Compound & Space group & System & measured & Functional & Result \\
\hline
RhCaSi$_{3}$ & I4mm, No. 107 & on the lattice of CaRhGe3 & - & DFT-r2SCAN & electronic density of states near the Fermi level (within about 0.2 eV) 0.380 states/eV per atom; polarization-averaged intraband plasma energy 4.301 eV; Drude ħω_p (ab-plane component) 4.093 eV; Drude plasma frequency for light polarized along c 4.688 eV; orientationally averaged ρλ figure of merit 16.88 10⁻¹⁶ Ω m²; ab-plane ρ × λ 18.76 10⁻¹⁶ Ω m² \\
W$_{4}$ZrSc & F$\bar{4}$3m, No. 216 & -2.25% biaxial strain in the (111) plane & - & DFT-PBEsol & minimum optical phonon frequency ω$_{min}$ at the Γ point (imaginary modes negative) 128.9 cm^-1 \\
1T-hafnium disulfide & - & +1.5% biaxial strain in the (0001) plane & unstrained HfS2 (P-3m1): band gap = 1.96 eV & TM & computed band gap 1.2 eV \\
2H-molybdenum ditelluride & - & at 1 GPa & MoTe2 (P63/mmc) at ambient pressure: volume = 24.96 Å³/atom (diffraction) & r2SCAN+rVV10 & average volume per atom 25 Å³ per atom \\
KIBr$_{2}$ & P6$_{3}$/mmc, No. 194 & - & - & DFT-PBEsol & computed band gap 1.8 eV \\
La2PtAl3 & R-3m & - & - & DFT-r2SCAN & electronic density of states near the Fermi level (within about 0.2 eV) 0.495 states/eV per atom \\
BeCd6SeTe6 & R3m & - & - & r2SCAN0 & computed band gap 2.3 eV \\
WTiTa$_{2}$Si$_{4}$ & Pmm2, No. 25 & - & - & r2SCAN+SOC & electronic density of states near the Fermi level (within about 0.2 eV) 0.398 states/eV per atom \\
scheelite-type yttrium orthovanadate & I4$_{1}$/a, No. 88 & - & - & SG4 & relative energy E$_{rel}$ (reference: I41/amd structure) 29.60 meV per atom \\
AlPd$_{6}$Mo & P4/mmm, No. 123 & - & - & PET-OMat-S (machine-learned potential) & average volume per atom 15 Å³ per atom \\
NiRh$_{2}$ScB & P4/mmm, No. 123 & - & - & DFT (LDA) & enthalpy of formation -0.7 eV/atom \\
Sr3Fe2O5 & Immm & at 6 GPa & - & DFT-HSE06 & average volume per atom 14 Å³ per atom \\
SnPSe & Immm, No. 71 & - & - & DFT-r2SCAN & average volume per atom 29 Å³ per atom \\
CdPb$_{4}$Se$_{2}$Te$_{3}$ & R3m, No. 160 & - & - & TASK & computed minimum direct band gap 1.395 eV \\
Si4GeSn3 & P-43m & - & - & PBEsol+SOC & electronic density of states near the Fermi level (within about 0.2 eV) 0.025 states/eV per atom \\
InPtHfLi & F$\bar{4}$3m, No. 216 & - & - & PET-OMAD-S (machine-learned potential) & longitudinal wave velocity of the polycrystalline aggregate 4.180 km/s; transverse elastic wave velocity in the polycrystal 2.220 km/s; Debye temperature from elastic wave velocities 289.1 K \\